Compound; Symmetry; Case; Method; Remark; Result; expt.
SrCa3Ir2Ag2N2; Fmmm; -; r2SCAN+SOC; -; density of states within about 0.4 eV of the Fermi level 0.376 states/eV per atom; -
Mo2IrCo2Pt3; Pmm2; -; PET-OMat-S (machine-learned potential); -; formation energy -0.17 eV/atom; -
Bi2SbS4; Imma, #74; uniaxially strained by -1% along [100]; HSE06; -; "density of states within about 0.4 eV of the Fermi level 0.267 states/eV per atom; energy relative to the unstrained cell 0.208 meV/atom; uniaxial stress, positive in tension -0.274 GPa"; -
LaTa2Fe3; P4/mmm, #123; ferromagnetic (100) planes stacked antiferromagnetically; PBEsol; -; "density of states within about 0.4 eV of the Fermi level 0.900 states/eV per atom; largest spin moment on one atom 0.000 μB; energy relative to the ferromagnetic start 0.09 meV per Fe atom"; -
ordered Ga0.5Al0.5P0.5As0.5; P3m1, #156; ε_biax = +1.5% in the (0001) plane; PBEsol; doubtful; "mean electronic relative permittivity 10.78; long-wavelength refractive index (mean over directions) 3.284"; -
Au5Ag4Sn; P3m1, #156; -; HSE06; doubtful: it includes the strain energy of another functional's geometry; formation energy 0.09 eV/atom; -
CrMnNi6; P4/mmm, #123; -; PBEsol; -; formation energy -0.05 eV/atom; -
CdBr2; -; two-dimensional structure, -1% in-plane uniaxial strain perpendicular to the shortest lattice vector; PBEsol; without LO-TO splitting; highest zone-center phonon 181 cm-1; -
Zn6STe5; P3m1, #156; ε_biax = -1.5% in the (10-10) plane; GW (G0W0@PBEsol); -; theoretical band gap 1.29 eV; -
Ge3S4Te2; P-3m1; -; mBEEF; doubtful: it includes the strain energy of another functional's geometry; formation energy -0.04 eV/atom; -
NdRh6Ge4; P-6m2, #187; -; r2SCAN; -; "lattice constant a 7.164 Å; lattice constant c 3.864 Å; density 10.18 g/cm³; mean distance to the nearest neighbour 2.537 Å; shortest distance from Ge to its first shell of neighbours 2.477 Å; longest distance from Ge to its first shell of neighbours 2.550 Å"; a = 7.144 Å (single crystal, single-crystal X-ray diffraction)
Ba3SnS4; P4/mmm, #123; -; PBEsol; -; volume 30.1 Å³/atom; -